Calculated properties

With r2SCAN, we obtain for AlC₂SiTa₄ in Pm (at 20 gigapascals) a density of states within about 0.2 eV of the Fermi energy of 0.318 states/eV per atom.
Calculations on GeSiAs2Cl2 in Pmm2 with r²SCAN+D3(BJ) yield a ΔE_f of -0.1 eV per atom.
Calculations on CoPSc in Pnma with PBE yield a net magnetic moment μ of 0.0 μB/atom.
With PET-MAD-S 1.6 (machine-learned potential), we obtain for Bi₃LiNa₂S₆ in P2/m a ΔE_f of -0.8 eV per atom.
With WC, we obtain for Mg₂O₃Zn in P3̄m1 a theoretical electronic band gap of 3.1 eV.
With PBEsol, we obtain for an isolated sheet of zirconium disulphide (+2% in-plane biaxial strain) a theoretical minimum direct band gap of 1.641 eV.
With PET-OMAD-S (machine-learned potential), we obtain for elemental tin in Imma ((001) in-plane biaxial strain of -3%) (remark: doubtful) an average volume per atom of 26 Å^3/atom. Experimentally, unstrained Sn (I41/amd) has a volume of 27.05 Å³/atom (diffraction).
Calculations on A15 GeV₃ in Pm3̄n ((001) in-plane biaxial strain of -3%) with LDA yield a density of 7.584 g/cm^3, a mean nearest-neighbor separation of 2.313 Å, a shortest Ge–neighbor distance in the first coordination shell of 2.557 Å, a distance from germanium to the furthest atom in its first coordination sphere of 2.638 Å and a strain perpendicular to the (001) plane of 3.359 %.
With r2SCAN, we obtain for Ba3GeS4 in Pm-3m a theoretical electronic band gap of 1.4 eV.
Calculations on defect chalcopyrite Al₂HgSe₄ in I4̄ ((110) in-plane biaxial strain of -3%) with PBEsol (remark: without LO-TO splitting) yield a highest Γ-point phonon frequency of 381 cm⁻¹.
With PET-OMat-S (machine-learned potential), we obtain for Cd₃S₂Se in P3̄m1 ((101̄0) in-plane biaxial strain of +1%) an average volume per atom of 22 Å^3/atom.
Calculations on AlBi₃O₆ in R3 with SevenNet-0 (machine-learned potential) (remark: doubtful: the cell is unstable against strain in DFT) yield an elastic stiffness c44 of 23.01 GPa, a ν (Hill average) of 0.410, a v_L (polycrystal) of 3.475 km/s, a polycrystalline transverse sound velocity of 1.357 km/s and a Debye temperature from elastic constants of 188.0 K.
With PBEsol, we obtain for Sc4TiN4P in Cm (-1.5% biaxial strain in the (100) plane) a distance from scandium to the furthest atom in its first coordination sphere of 2.500 Å and a strain perpendicular to the (100) plane of 0.676 %.
Calculations on NbS₄Te₄W₃ in Pm with PET-OMat-S (machine-learned potential) (remark: doubtful: it includes the strain energy of another functional's geometry) yield a ΔE_f of -0.4 eV per atom.
Calculations on Al₂CNZr₄ in P3̄m1 ((0001) in-plane biaxial strain of -1.2%) with PBEsol yield a strain perpendicular to the (0001) plane of 0.982 %.
With LDA, we obtain for CuAu-I ordered InGaAs2 in P-4m2 (+3% uniaxial strain along [110], other dimensions held) (remark: doubtful: it includes the strain energy of another functional's geometry) a total energy per atom referenced to zero strain of 14.46 meV per atom.
With PBE+U, we obtain for CaF₈Ni₂ in I422 an average volume per atom of 13 Å^3/atom.
With HSE06@PBE, we obtain for In₂O₅Zn₂ in P6₃/mmc a theoretical minimum direct band gap of 2.327 eV.
Calculations on In₂STe in Fmmm (shear strain of +3.6% between the [100] and [010] directions) with r²SCAN+rVV10 yield a theoretical electronic band gap of 0.0 eV.
Calculations on SnTe₄V in P2/m with HSE06 yield a net magnetic moment μ of 0.0 μB/atom.
Calculations on rutile titanium(IV) oxide in P4₂/mnm ((001)-plane biaxial strain: +1%, cell clamped out of plane) with r2SCAN yield a softest optical mode frequency at q = 0 (negative if unstable) of -56.20 cm⁻¹, an average high-frequency dielectric constant of 6.986 and a long-wavelength index of refraction (isotropic average) of 2.643. Experiment gives unstrained TiO2 (P42/mnm) an electronic permittivity of 6.34 (average over crystal directions). Experiment gives unstrained TiO2 (rutile, P42/mnm) a refractive index of 2.62 (smaller of the two principal indices).
Calculations on In5P2As3 in R3m with PBE yield a cell parameter a of 4.311 Å, a c-axis length of 52.80 Å, a density of 5.046 g/cm^3 and a mean nearest-neighbor separation of 2.620 Å.
Calculations on Mg₃O₄Zn in Pm3̄m (+1.2% strain applied along the [111] axis) with RPBE yield an average volume per atom of 10 Å^3/atom.
With PBE0@PBE, we obtain for AlGaO₃ in Cm a theoretical minimum direct band gap of 5.864 eV. Experimentally, AlGaO3 (alloy, R-3c) has a band gap of 6.45 eV (film, XPS energy-loss onset).
With LDA, we obtain for Cd₂MgSe₃ in P3m1 an average volume per atom of 27 Å^3/atom.
With PET-MAD-S 1.6+D3(BJ) (machine-learned potential), we obtain for CdZnS2 in P3m1 an average volume per atom of 22 Å^3/atom.
Calculations on Ge₂NiPd in P2₁/m ((010)-plane biaxial strain: +3%, cell clamped out of plane) with CHGNet 0.3.0 (machine-learned potential) yield a total energy per atom referenced to zero strain of 12.57 meV per atom and an average in-plane normal stress (+ tensile, − compressive) of 4.898 GPa.
With r2SCAN, we obtain for thallium monoselenide in P6₃/mmc ((0001)-plane biaxial strain: +1%, cell clamped out of plane) a density of states within about 0.2 eV of the Fermi energy of 0.523 states/eV per atom, an avg. Fermi velocity v_F of 5.594 10⁵ m/s, a total energy per atom referenced to zero strain of 1.546 meV per atom and an average in-plane normal stress (+ tensile, − compressive) of 0.603 GPa.
Calculations on Ag₅CuGe₂ in Pm with PET-MAD-S 1.6 (machine-learned potential) yield a polycrystalline shear modulus in the Voigt-Reuss-Hill approximation of 17.00 GPa and a Hill-averaged Young's modulus of 48.10 GPa.
Calculations on AlGaO₆Sc₂ in R3 with MACE-MPA-0 (machine-learned potential) yield a K_0 of 175 GPa.
Calculations on tetragonal barium dioxide (-1.5% strain applied along the [110] axis) with PBEsol yield a harmonic average of the effective mass of holes over crystal directions of 3.038 m_e, a total energy per atom referenced to zero strain of 1.886 meV per atom and a uniaxial stress (tension positive) of -2.324 GPa.
Calculations on CoCu₇ in Pmmm with PET-OMat-S (machine-learned potential) yield an average volume per atom of 12 Å^3/atom.